Calculated properties

HfNF (No. 166) was studied in DFT-r2SCAN, where its mass density equals 10.17 g cm⁻³, its formation energy with respect to competing phases equals 51 meV/atom and its E_coh per atom equals 6.81 eV atom⁻¹. A (100)-oriented surface of IrBaP (No. 198) was studied in r2SCAN+rVV10, where its vacuum work function equals 2.4 eV. TaNaN2 (No. 166) was studied in DFT-r2SCAN, where its mass density equals 8.10 g cm⁻³ and its E_coh per atom equals 5.77 eV atom⁻¹. ZrBrCl (P-3m1) was studied in HSE06+D3, where its net magnetization equals 0.0 μB per atom. A (101)-oriented surface of GaCuPt2 (No. 123) was studied in DFT-r2SCAN, where its vacuum work function equals 5.0 eV. Within r2SCAN+rVV10, a (10-12)-oriented surface of CuBaGe (No. 194) is found to have a vacuum work function of 3.1 eV. Sr4CdRe2O12 (R-3) was studied in DFT-r2SCAN, where its ΔE_f equals -2.4 eV atom⁻¹. Within VASP (PBE), NV⁻ in 3C-SiC with side Sn and back Sn at (+2, +2, −1)% strain is found to have a D_ZFS of 1559 MHz, a Fermi contact interaction for carbon-13 at C1 of 93.7 MHz and a dipolar part b of the ¹³C hyperfine tensor at C1 of 17.6 MHz. Within DFT-r2SCAN, the (11-20) surface of HfZr2 (P6/mmm) is found to have a specific surface energy of 2.0 J/m². Within DFT-r2SCAN, Na2CsBO3 (No. 59) is found to have a mass density of 3.93 g cm⁻³, a formation energy with respect to competing phases of -18 meV/atom and an E_coh per atom of 4.63 eV atom⁻¹. Within DFT-PBE, the +1.5% strained H-Si(O)-Si-Cl surface dimer is found to have a strain and steric energy of 1.03 eV per dimer. Within PET-MAD (on structures that it relaxed, not DFT), a (20-21)-oriented surface of Ru6SrP4 (No. 187) is found to have an energy barrier for dissociating gaseous N2 on the surface from a machine learning force field (MLFF), with structures optimised by the same model of 0.00 eV and an energy barrier for N2(ads) dissociation from a machine learning force field (MLFF), with structures optimised by the same model of 1.03 eV. Si: silicon with 2 Cu and 1 H added, in charge state −1, structure 11902f was studied in our DFT code (PBEsol), where its energy relative to the starting structure equals 0.45 eV. Within DFT-r2SCAN, hexagonal Ni2In (P63/mmc) is found to have a mean atomic volume of 14 Å3/atom. In the lab, Ni2In (P63/mmc) shows a volume of 13.56 Å³/atom (diffraction). ThP2S6 (No. 84) was studied in DFT-r2SCAN, where its mass density equals 3.31 g cm⁻³, its formation energy with respect to competing phases equals -30 meV/atom and its E_coh per atom equals 4.39 eV atom⁻¹. PbZnVO4(OH) (Pnma) was studied in DFT-r2SCAN, where its mean atomic volume equals 12 Å3/atom.